{"compound": "Tl2ZnF4", "space_group": "I4/mmm", "method": "PBEsol", "electron effective mass [m_e]": 0.45}
{"compound": "Tl2H2I3Br", "space_group": "Fmm2", "system": "+1% equibiaxial strain in (001)", "method": "LDA", "volume [Å³/atom]": 29}
{"compound": "ordered Hf0.5Zr0.5V5", "space_group": "C2/m", "method": "MACE-MPA-0 (machine-learned potential)", "volume [Å³/atom]": 15}
{"compound": "Mn4CP", "space_group": "I422", "system": "in the Mn4BC lattice", "method": "r2SCAN", "density of states within about 0.2 eV of the Fermi level [states/eV per atom]": 0.795, "spin polarisation near the Fermi level [%]": 12.82, "largest spin moment on one atom [μB]": 0.980}
{"compound": "Sr2CdSb2", "space_group": "Cmc2_1", "system": "uniaxially strained by +1% along [001], zero transverse strain", "method": "HSE06", "mean distance to the nearest neighbour [Å]": 3.075, "shortest distance from Sb to its first shell of neighbours [Å]": 2.873, "longest distance from Sb to its first shell of neighbours [Å]": 3.450}
{"compound": "N2H8AtCl", "space_group": "F-43m", "method": "PET-MAD-S 1.6 (machine-learned potential)", "volume [Å³/atom]": 12}
{"compound": "HfMoN", "space_group": "P4/nmm", "method": "PBEsol", "bulk modulus [GPa]": 273}
{"compound": "defect chalcopyrite manganese gallium sulfide", "system": "+3% equibiaxial strain in (001)", "method": "rVV10+U", "largest spin moment on one atom [μB]": 4.536}
{"compound": "Mo3SSe2Te3", "space_group": "P3m1", "method": "HSE06", "density of states within about 0.2 eV of the Fermi level [states/eV per atom]": 0.267}
{"compound": "Ta2W5", "space_group": "R-3m", "method": "PBEsol", "formation energy [eV/atom]": -0.1}
{"compound": "CaYCuSe3", "space_group": "Cmcm", "method": "vdW-DF-cx", "hole mass (harmonic mean over directions) [m_e]": 0.554}
{"compound": "Ba2MgCu", "space_group": "R3m", "method": "TPSS", "density of states within about 0.2 eV of the Fermi level [states/eV per atom]": 0.890, "mean Fermi velocity [10⁵ m/s]": 3.499}
{"compound": "ordered Mg0.25Cd0.75S0.5Se0.5", "space_group": "R3m", "system": "(0001) plane strained biaxially by +2%, remaining dimensions unchanged", "method": "LDA", "energy relative to the unstrained cell [meV/atom]": 8.688, "mean in-plane stress, positive in tension [GPa]": 3.303}
{"compound": "HfTaGa", "space_group": "Fmmm", "method": "HSE06", "volume [Å³/atom]": 18}
{"compound": "W4Ni3", "space_group": "P6/mmm", "method": "SCAN", "density of states within about 0.2 eV of the Fermi level [states/eV per atom]": 1.109}
{"compound": "ordered YFe2Si1.5Ge0.5", "space_group": "Amm2", "system": "+1.2% equibiaxial strain in (001)", "method": "PBEsol", "remark": "without LO-TO splitting", "highest zone-center phonon [cm-1]": 425}
{"compound": "MgYPt4", "space_group": "F-43m", "system": "in the MgYNi4 lattice", "method": "WC", "calculated band gap [eV]": 0.0}
{"compound": "Ca4PdPtAu2P4", "space_group": "Imm2", "method": "r²SCAN-L", "calculated band gap [eV]": 0.0}
{"compound": "ordered Hg0.2Cd0.8Se0.8Te0.2", "space_group": "Imm2", "method": "LDA", "shear modulus (Hill average) [GPa]": 15.57, "Young's modulus (Hill average) [GPa]": 42.60, "Poisson's ratio (Hill average)": 0.368, "longitudinal speed of sound in a polycrystal [km/s]": 3.436, "transverse speed of sound in a polycrystal [km/s]": 1.572, "elastic Debye temperature [K]": 172.0}
{"compound": "AlTaO4 (aluminum orthotantalate)", "space_group": "C2/m", "method": "r²SCAN+D3(BJ)", "calculated smallest direct gap [eV]": 4.990}
{"compound": "TiCu4Al", "space_group": "Cmmm", "method": "HISS+SOC", "density of states within about 0.2 eV of the Fermi level [states/eV per atom]": 0.213}
{"compound": "RbZnSbI6", "space_group": "P312", "method": "SCAN+rVV10", "formation energy [eV/atom]": -0.9}
{"compound": "ordered Ba0.25Ca0.75HN", "space_group": "I4mm", "method": "r2SCAN", "remark": "doubtful: the cell and its end members may not have kept one structure", "energy of mixing from BaHN and CaHN in the I4mm structure [meV/atom]": 55.83}
{"compound": "AlB2-type zirconium boride", "system": "+1% equibiaxial strain in (10-10)", "method": "r2SCAN", "lattice constant c [Å]": 3.588, "density [g/cm³]": 5.971, "mean distance to the nearest neighbour [Å]": 2.066, "shortest distance from Zr to its first shell of neighbours [Å]": 2.559, "longest distance from Zr to its first shell of neighbours [Å]": 2.570, "strain normal to the (10-10) plane [%]": -0.283, "experiment": "unstrained ZrB2 (C32, P6/mmm): density 6 g/cm³ (experimental, not X-ray); unstrained ZrB2 (hexagonal, P6/mmm): c = 3.533 Å"}
{"compound": "Ca2VO3", "space_group": "Immm", "system": "uniaxially strained by +0.8% along [010]", "method": "HSE06", "volume [Å³/atom]": 12}
{"compound": "AgHg2GaS4", "space_group": "I-42m", "method": "PBEsol", "shear modulus (Hill average) [GPa]": 18.31, "Young's modulus (Hill average) [GPa]": 50.26, "elastic constant C11 [GPa]": 81.25, "elastic constant C12 [GPa]": 59.14, "elastic constant C13 [GPa]": 58.25, "elastic constant C33 [GPa]": 77.21}
{"compound": "Cs2MgCdAsP", "space_group": "I212121", "method": "SCAN", "remark": "doubtful: it includes the strain energy of another functional's geometry", "formation energy [eV/atom]": -0.6}
{"compound": "ordered In0.5Ga0.5Sb0.5As0.5", "space_group": "Pmc2_1", "method": "PBEsol", "remark": "without LO-TO splitting", "highest zone-center phonon [cm-1]": 226}
{"compound": "ordered Cd0.125Zn0.875Se0.25Te0.75", "space_group": "Pmm2", "system": "-0.8% equibiaxial strain in (010)", "method": "PBEsol", "volume [Å³/atom]": 27}
{"compound": "Rb2Ca2H4ClF", "space_group": "I4/mmm", "method": "PET-MAD-S 1.6 (machine-learned potential)", "elastic constant C44 [GPa]": 16.82, "Poisson's ratio (Hill average)": 0.194, "longitudinal speed of sound in a polycrystal [km/s]": 4.786, "transverse speed of sound in a polycrystal [km/s]": 2.949, "elastic Debye temperature [K]": 354.2}
{"compound": "ceria (ceric oxide)", "method": "revTPSS", "volume [Å³/atom]": 13, "experiment": "volume 13.19 Å³/atom (295 K, diffraction)"}
{"compound": "Rb3SeO4H", "space_group": "P-43m", "system": "in the Cs3SeO4H lattice", "method": "PBEsol", "lowest optical phonon at the zone centre (negative if imaginary) [cm⁻¹]": 42.14, "mean electronic relative permittivity": 2.446, "long-wavelength refractive index (mean over directions)": 1.564, "birefringence (extraordinary less ordinary index)": 0.000}